| Crystal | Space group | observed | Functional | V/N [Å3/atom] |
|---|---|---|---|---|
| cubic Sc2BeAl | Fm-3m | - | r²SCAN | 17.8 |
| cubic BeCo2O4 | Fd-3m | - | r²SCAN+U | 8.1 |
| rhombohedral Li2VSbO6 | R3 | - | r²SCAN+rVV10 | 9.6 |
| cubic MgRhCuSn | F-43m | - | r²SCAN+rVV10 | 15.5 |
| WH2 | P63mc | - | r²SCAN | 7.0 |
| trigonal LiRhSeS | P3m1 | - | r²SCANh | 16.8 |
| monoclinic RuAsP | P2/m | - | r²SCAN | 15.7 |
| tetragonal aluminum phosphate | I-4 | AlPO4 (P3121): volume 12.86 Å³/atom (diffraction) | HSE06 | 15.8 |